Crystal  Symmetry  System  Theory  Remark  Result  measured
CdSnMg2Te4  I-4  -  TASK  -  electron effective mass 0.54 electron masses  -
Pt2Cu3Au3  P2/m  -  vdW-DF-cx  doubtful: it includes the strain energy of another functional's geometry  formation energy 0.0 eV per atom  -
FeMg6Ge2  P-62m  -4.5% biaxial strain in the (11-20) plane  PBEsol  -  magnetic moment 0.2 μB per atom  -
SrPdIn3Ga  Cm  uniaxial strain ε = -1.5% along [010]  PBEsol  -  density of states within about 0.4 eV of the Fermi level 0.384 states/eV per atom; energy relative to the unstrained cell 1.400 meV/atom; uniaxial stress, positive in tension -1.152 GPa  -
Rb2Sc2As2S  I4/mmm  -  r²SCAN  -  formation energy -1.3 eV per atom  -
CuMoO4  Cmcm  +0.8% uniaxial strain along [100]  PBEsol  -  magnetic moment 0.2 μB per atom  -
CeNiSi  P63/mmc  -  PET-OMat-S (machine-learned potential)  -  elastic constant C44 36.04 GPa; Poisson's ratio (Hill average) 0.354; longitudinal speed of sound in a polycrystal 4.586 km/s; transverse speed of sound in a polycrystal 2.180 km/s; elastic Debye temperature 275.0 K  -
AlGa4Sb3As2  R3m  -  PET-OMat-S (machine-learned potential)  -  elastic constant C44 27.57 GPa; Poisson's ratio (Hill average) 0.244; Vickers hardness (empirical estimate) 4.598 GPa; longitudinal speed of sound in a polycrystal 4.266 km/s; transverse speed of sound in a polycrystal 2.482 km/s; elastic Debye temperature 271.4 K  -
chalcopyrite silver aluminium telluride  -  external pressure of 1.5 GPa  CHGNet 0.3.0 (machine-learned potential)  -  volume 30 Å³ per atom  AgAlTe2 (I-42d) at ambient pressure: volume 29.31 Å³/atom (diffraction)
H4MnNBr3  P63  -  PBEsol  not the ground state; doubtful  electron effective mass 1.82 electron masses  -
α-PbO2-type stannic oxide  -  -  PET-OMat-S (machine-learned potential)  -  volume 12 Å³ per atom  SnO2 (P42/mnm): volume 11.97 Å³/atom (diffraction)
La2Si2O7  C2/m  -  MS2  -  calculated smallest direct gap 4.987 eV  -